C4H14O6P2Sn (P21/c): calculated and measured properties

Volume. Calculations give 9.55 Å³/atom with r2SCAN+rVV10. Measurements give 10.23 Å³/atom (150 K, diffraction).